| Formula | Symmetry | Theory | Remark | Formation energy [eV per atom] | measured |
|---|---|---|---|---|---|
| Mg3RhZn8 | R3m | HSE06 | doubtful: it includes the strain energy of another functional's geometry | -0.20 | - |
| HfNiGe | P63mc | PBEsol | - | -0.80 | - |
| InPd4Bi3 | Imm2 | vdW-DF-cx | doubtful: it includes the strain energy of another functional's geometry | -0.27 | - |
| palladium(II,IV) fluoride | P321 | LDA | doubtful: it includes the strain energy of another functional's geometry | -1.41 | PdF3 (R-3): formation enthalpy = -482 kJ/mol |
| NiAg7Al8 | Pm-3m | HSE06 | - | -0.02 | - |
| CuSbSe | Pnma | PBEsol | - | -0.08 | - |
| ordered HfAs0.5P0.5 | R3m | PET-OMAD-S (machine-learned potential) | - | -1.22 | - |
| Sr4Sn2Bi5 | P2/m | PBEsol | - | -0.63 | - |
| orthorhombic CZSiS | - | r2SCAN+D3(BJ)-ATM | doubtful: it includes the strain energy of another functional's geometry | -0.73 | - |
| ScSbS2 | C2/c | LDA | doubtful: it includes the strain energy of another functional's geometry | -1.29 | - |
| TiCo4Ge6 | I-42m | r2SCAN+rVV10 | doubtful: it includes the strain energy of another functional's geometry | -0.15 | - |
| NaAgTeI6 | R3 | PET-OMat-S+D3(BJ) (machine-learned potential) | - | -0.70 | - |
| Y3CBi | P4/mbm | PET-OMat-S (machine-learned potential) | - | -0.60 | - |
| Mo5Cr4 | I4/mmm | SevenNet-l3i5 (machine-learned potential) | - | 0.03 | - |
| Sr2Ba3CaN2Sb2 | Fmmm | LDA | - | -1.05 | - |
| CaSc2Pt3 | P4/mmm | MS-B86bl | doubtful: it includes the strain energy of another functional's geometry | -1.10 | - |
| Hf3Cr2FeAu3Si6 | F222 | SOGGA | doubtful: it includes the strain energy of another functional's geometry | -0.34 | - |
| Ba3Mg2In7 | R-3m | HSE06 | doubtful: it includes the strain energy of another functional's geometry | -0.43 | - |
| CsRu2As2 | I4/mmm | HSE06 | doubtful: it includes the strain energy of another functional's geometry | -0.48 | - |
| Mn3V9Si4 | Pm-3m | MACE-MPA-0 (machine-learned potential) | - | -0.29 | - |
| Ru4Ni | Immm | r2SCAN+rVV10 | - | 0.12 | - |
| Ti4CrN5 | I4/mmm | PBEsol | not the ground state | -1.65 | - |
| Nb8RuIr3Co12 | R-3m | SevenNet-l3i5 (machine-learned potential) | - | -0.24 | - |
| Sc4Rh8Zn2InGe | C2/m | PBEsol | - | -0.84 | - |